Within SevenNet-0+D3(BJ) (machine-learned potential), ordered Ga0.5Sc0.5N in P3m1, #156 is found to have a mean atomic volume of 12.9 Å3/atom.
Within DFT (r2SCAN), InAl2P3 in Pmm2 (+2% uniaxial strain along [010]) is found to have a mean atomic volume of 22.3 Å3/atom.
Within DFT (LDA), PbGePBr in Pmn2_1, #31 ((010) biaxial strain, ε = -1%) is found to have a mean atomic volume of 23.6 Å3/atom.
ZrCrP in Pnma, #62 was studied in DFT-PBE, where its mean atomic volume equals 15.0 Å3/atom.
C3Si2 in R3m (-2% biaxial strain in the (11-20) plane) was studied in DFT-PBEsol, where its mean atomic volume equals 9.4 Å3/atom.
Within DFT (r2SCAN), titanium orthosilicate in P321, #150 is found to have a mean atomic volume of 18.5 Å3/atom.
ordered Ga1.5Al1.5PN2 in Cm, #8 was studied in DFT-PBEsol, where its mean atomic volume equals 13.4 Å3/atom.
rock-salt germanium(II) telluride was studied in DFT (r2SCAN), where its mean atomic volume equals 26.3 Å3/atom. When it is measured, the volume is 26.81 Å³/atom (diffraction).
TaAu7 in Im-3m, #229 was studied in MACE-MPA-0 (machine-learned potential), where its mean atomic volume equals 18.2 Å3/atom.
Within PET-OMat-S (machine-learned potential), MoSiC2 in P6_3mc, #186 (ε_[0001] = +1%, uniaxial) is found to have a mean atomic volume of 11.7 Å3/atom.
Within DFT-PBEsol, TaSi4C5 in P3m1, #156 is found to have a mean atomic volume of 11.1 Å3/atom.
Within DFT-PBE, MoAl2 in I4/mmm, #139 is found to have a mean atomic volume of 15.5 Å3/atom.